{"formula": "Ga2CoO5", "sg": "P-1", "xc": "r2SCAN+U", "V/N [Å³/atom]": 9.9}
{"formula": "Re4Mo8CoZn7Li4O48", "sg": "R3m", "xc": "r2SCAN+U", "V/N [Å³/atom]": 39.6}
{"formula": "CuSn3As5", "sg": "P1", "xc": "r2SCAN+rVV10", "V/N [Å³/atom]": 25.8}
{"formula": "Al2GaCo", "sg": "Cm", "xc": "r2SCAN meta-GGA", "V/N [Å³/atom]": 14.3}
{"formula": "MnTi", "sg": "Pm-3m", "xc": "r2SCAN meta-GGA", "V/N [Å³/atom]": 13.9}
{"formula": "zinc-blende GeC", "sg": "F-43m", "xc": "r2SCAN+rVV10", "V/N [Å³/atom]": 11.8}
{"formula": "TaSnCu2Te5", "sg": "P2", "xc": "r2SCAN+rVV10", "V/N [Å³/atom]": 28.7}
{"formula": "NbLi3O3", "sg": "Pmn2_1", "xc": "r2SCAN meta-GGA", "V/N [Å³/atom]": 9.1}
{"formula": "Ru4Cr", "sg": "R-3m", "xc": "r2SCAN meta-GGA", "V/N [Å³/atom]": 13.5}
{"formula": "titanium dioxide (TiO2)", "sg": "Pnma", "experiment": "TiO2 (P42/mnm): volume = 10.41 Å³/atom (diffraction)", "xc": "r2SCAN meta-GGA", "V/N [Å³/atom]": 16.4}
{"formula": "Sc2Ni2Te5", "sg": "P2_1/m", "xc": "r2SCAN+rVV10", "V/N [Å³/atom]": 25.8}
{"formula": "skutterudite rhodium triantimonide", "case": "no spin", "experiment": "RhSb3 (Im-3): volume = 24.59 Å³/atom (diffraction)", "xc": "r2SCAN+rVV10", "V/N [Å³/atom]": 24.9}
{"formula": "HgSbSe", "sg": "R-3m", "xc": "r2SCAN+rVV10", "V/N [Å³/atom]": 31.6}
{"formula": "RuLaF7", "sg": "P-1", "xc": "r2SCAN+rVV10", "V/N [Å³/atom]": 13.7}
{"formula": "GdFe3Si2", "sg": "P6/mmm", "xc": "r2SCAN meta-GGA", "V/N [Å³/atom]": 14.5}
{"formula": "Ge3As2Se3", "sg": "P4/mmm", "xc": "r2SCAN+rVV10", "V/N [Å³/atom]": 20.8}